Calculated properties

We ran DFT-PBE on Rb₂SnSi₂O₇ (R-3m, no. 166) and found that its ΔHf is -2.27 eV atom⁻¹.
When scandium hafnium nitride (ScHf₃N₅) (Cm, no. 8) is calculated with r2SCAN+rVV10, the ΔHf is -1.99 eV atom⁻¹.
We ran DFT-r2SCAN on Sr₂BN₂(N₃) (C2/m, no. 12) and found that its ΔHf is -0.80 eV atom⁻¹.
When chalcopyrite CuAlS2 (I-42d) is calculated with r2SCAN+rVV10, the ΔHf is -0.97 eV atom⁻¹.
We ran r2SCAN+rVV10 on cesium gold antimonide (CsAu₄Sb₂) (R-3m, no. 166) and found that its ΔHf is -0.18 eV atom⁻¹.
We ran DFT-r2SCAN on Pa2FeSi3 (Imm2) and found that its ΔHf is -0.52 eV atom⁻¹.
When potassium zinc antimonide (KZnSb) (P2₁3, no. 198) is calculated with DFT-r2SCAN, the ΔHf is -0.42 eV atom⁻¹.
When TaNi2B2 (I4/mmm) is calculated with DFT-r2SCAN, the ΔHf is -0.55 eV atom⁻¹.
We ran r2SCAN+U on Na₄NiSbO₆ (C2, no. 5) and found that its ΔHf is -1.71 eV atom⁻¹.
When BaMnP2 (Amm2) is calculated with DFT-r2SCAN, the ΔHf is -1.00 eV atom⁻¹.
When rhenium diboride (R-3m, no. 166) is calculated with DFT-r2SCAN, the ΔHf is -0.38 eV atom⁻¹.
We ran DFT-r2SCAN on Cu₃Cr₃S₄I₄ (R3m, no. 160) and found that its ΔHf is -0.52 eV atom⁻¹.
When K3Cu2AgP2 (C2/m) is calculated with DFT-r2SCAN, the ΔHf is -0.42 eV atom⁻¹.
We ran r2SCAN0 on lithium hexafluorophosphate (Fm-3m, no. 225) and found that its ΔHf is -3.06 eV atom⁻¹. Experimentally, LiPF6 (R-3) has a formation enthalpy of -2296 kJ/mol (298.15 K).
When intermetallic NiBe₃Al₂ (P6₃/mmc, no. 194) is calculated with DFT-PBEsol, the ΔHf is -0.27 eV atom⁻¹.
When cesium copper hydride (CsCu₂H₃) (Cmcm, no. 63) is calculated with DFT-r2SCAN, the ΔHf is -0.10 eV atom⁻¹.
We ran DFT-r2SCAN on BaSr2TeO6 (I-4) and found that its ΔHf is -2.54 eV atom⁻¹.
When niobium molybdenum telluride (NbMoTe) (P4/nmm, no. 129) is calculated with r2SCAN+rVV10, the ΔHf is -0.18 eV atom⁻¹.
When barium aluminum germanide (BaAl₃Ge₃) (Pm-3n, no. 223) is calculated with DFT-r2SCAN, the ΔHf is -0.28 eV atom⁻¹.
When CrO3 (P-1) is calculated with r2SCAN+rVV10, the ΔHf is -1.57 eV atom⁻¹. Experimentally, CrO3 (Ama2) has a formation enthalpy of -578 kJ/mol (298 K).
When Be₇BP₃ (I2₁3, no. 199) is calculated with DFT-r2SCAN, the ΔHf is -0.17 eV atom⁻¹.
We ran DFT-HSE06 on LiAl(CO₃)₂ (P-31c, no. 163) and found that its ΔHf is -2.00 eV atom⁻¹.
We ran r2SCAN+D4 on bismuth gold sulfide (BiAu₃S₃) (P6₃, no. 173) and found that its ΔHf is -0.02 eV atom⁻¹.
We ran DFT-r2SCAN on tantalum dioxide fluoride (P4/mmm, no. 123) and found that its ΔHf is -3.12 eV atom⁻¹.